Simulation summary

revPBE predicts that Si5Ge3 (P-43m) has a GH of 56.52 GPa, a Young's modulus E in the Hill approximation of 135.5 GPa, an enthalpy of mixing ΔH_mix with respect to pure Fd-3m germanium and Fd-3m silicon of 27.33 meV/atom, a Poisson's ratio (Hill) of 0.199, an empirical Vickers hardness estimate of 8.535 GPa and a longitudinal sound velocity vl (polycrystalline) of 6.671 km/s.
HSE06@PBE predicts that a freestanding sheet of Ge2PBr (under +2% of biaxial strain in its plane) has an electron affinity χ of 4.24 eV.
PBE+D3 predicts that a freestanding sheet of ε-indium monoselenide (2 layers) has an electron affinity χ of 4.64 eV. Measurements on InSe (layered, R3m) find an electron affinity of 4.45 eV (few layers).
PBE+D3(BJ) predicts that Pb2TiS6 (P-3m1) has a calculated highest occupied to lowest unoccupied eigenvalue gap of 0.019 eV.
revTPSS gives a freestanding sheet of GeSb2STe3 (remark: doubtful) an electron affinity χ of 4.67 eV.
DFT (PBE) gives Pt9GaSn2 (P-3m1) (remark: doubtful: it includes the strain energy of another functional's geometry) a formation energy from the elements of -0.35 eV per atom.
DFT (PBE) gives a film with its surfaces parallel to the (110) planes of Sc2BC2 (about 9 Å thick, with Ga for the outermost Sc) a mean distance to the closest neighbouring atom of 1.754 angstrom, a vertical height h between the lowest and highest atoms of 7.281 angstrom and a first-neighbor distance from a substitutional site to the film's host atoms of 2.098 angstrom.
DFT (r2SCAN) predicts that a neutral H interstitial in ZrOSe (P4/nmm) (24-atom cell) has a largest displacement magnitude among host-lattice atoms of 0.141 angstrom.